Calculated properties

PBE predicts that TiSeN2S (space group I-4m2, no. 119) has a volume of 14.8 Å³/atom. LAK predicts that ordered KTa0.5Nb0.5O3 (space group Fm-3m, no. 225) has a volume of 13.0 Å³/atom. In experiments on unstrained CoFe (Pm-3m), the volume is 11.66 Å³/atom (diffraction). PBEsol predicts that CsCl-type CoFe (-2% strain applied along the [110] axis) has a volume of 11.0 Å³/atom. BLYP predicts that Pb6S3Se2Te (space group P4/mmm, no. 123) (at a pressure of 2 GPa) has a volume of 30.3 Å³/atom. PBEsol gives TlInSeTe (space group Ima2, no. 46) (under biaxial strain of -2% in the (010) plane) a volume of 28.6 Å³/atom. PBEsol gives ordered PbS0.5Se0.5 (space group R-3m, no. 166) a volume of 27.0 Å³/atom. PBE predicts that Zr2CIn MAX phase (space group P63/mmc) has a volume of 18.5 Å³/atom. PBE gives EuSrS2 (space group P4/mmm) a volume of 26.5 Å³/atom. SevenNet-l3i5 (machine-learned potential) predicts that GaAl5N6 (space group P31m, no. 157) (under biaxial strain of +2% in the (11-20) plane) has a volume of 11.1 Å³/atom. PET-OMat-S (machine-learned potential) gives TaRe (space group Cmmm, no. 65) (+0.5% strain applied along the [010] axis) a volume of 16.5 Å³/atom. MACE-MPA-0 (machine-learned potential) gives ordered ScIn0.5Ga0.5O3 (space group R3, no. 146) a volume of 11.8 Å³/atom. SevenNet-0 (machine-learned potential) gives ordered GaAs0.5Sb0.5 (space group P3m1, no. 156) a volume of 26.8 Å³/atom. rev-vdW-DF2 predicts that Ge2SbScTe5 (space group P3m1, no. 156) (+2% strain applied along the [1-100] axis) has a volume of 29.4 Å³/atom. PET-MAD-S 1.6 (machine-learned potential) gives L10 CuNi (+2% strain applied along the [100] axis) a volume of 10.9 Å³/atom. PBE gives CoPd (space group P-6m2) a volume of 13.5 Å³/atom. When LaFe4P12 (Im-3) is measured, the volume is 14.13 Å³/atom (diffraction). PBE gives LaFe4P12 (space group Im-3) a volume of 14.1 Å³/atom. PW91 gives AlBN2 (space group Cm, no. 8) a volume of 8.9 Å³/atom. In experiments on ZnGeAs2 (I-42d), the volume is 22.40 Å³/atom (diffraction). r2SCAN gives ZnGeAs2 (zinc germanium arsenide) (space group R3m, no. 160) a volume of 22.8 Å³/atom. MACE-MPA-0 (machine-learned potential) predicts that ScGa3O6 (space group R3, no. 146) (+1.5% strain applied along the [11-20] axis) has a volume of 10.5 Å³/atom. PBE gives Pd3Ag3Sn2 (space group Pmm2, no. 25) a volume of 17.7 Å³/atom. PET-OMAD-S (machine-learned potential) predicts that GeBiInTe4 (space group P2, no. 3) has a volume of 31.4 Å³/atom. Measurements on HfZn2 (Fd-3m) find a volume of 16.34 Å³/atom (diffraction). MACE-MPA-0 (machine-learned potential) gives C15 HfZn2 (space group Fd-3m, no. 227) a volume of 16.4 Å³/atom. Experimentally, VN (Fm-3m) at ambient pressure has a volume of 8.77 Å³/atom (diffraction). PBE gives VN (vanadium nitride) (space group P4/nmm, no. 129) (at a pressure of 2 GPa) a volume of 8.7 Å³/atom. rev-vdW-DF2 predicts that WReTe4 (space group P-6m2, no. 187) has a volume of 25.7 Å³/atom. r2SCAN gives ordered In0.5Ga0.5AlO3 (space group R3, no. 146) (R3-type order, 75% pairs of dissimilar atoms) a volume of 9.8 Å³/atom. SevenNet-0+D3(BJ) (machine-learned potential) gives Al5InAs3P3 (space group P1, no. 1) (+2.4% strain applied along the [100] axis) a volume of 22.4 Å³/atom. SevenNet-0 (machine-learned potential) gives HfCrTiN3 (space group Imm2) a volume of 10.2 Å³/atom. LDA gives 2H-gallium antimonide a volume of 28.0 Å³/atom. MACE-MPA-0 (machine-learned potential) predicts that MgZnO2 (space group R-3m) (+1.2% uniaxial strain along [0001]) has a volume of 10.0 Å³/atom. MACE-MPA-0 (machine-learned potential) predicts that SiSn (space group P3m1) has a volume of 27.4 Å³/atom. In experiments on Ge (Fd-3m) at ambient pressure, the volume is 22.63 Å³/atom (298 K, diffraction). GFN1-xTB (tight binding) predicts that BC8 germanium (at a pressure of 4 GPa) has a volume of 21.4 Å³/atom. r2SCAN predicts that CoN (cobalt mononitride) (space group F-43m, no. 216) has a volume of 9.4 Å³/atom.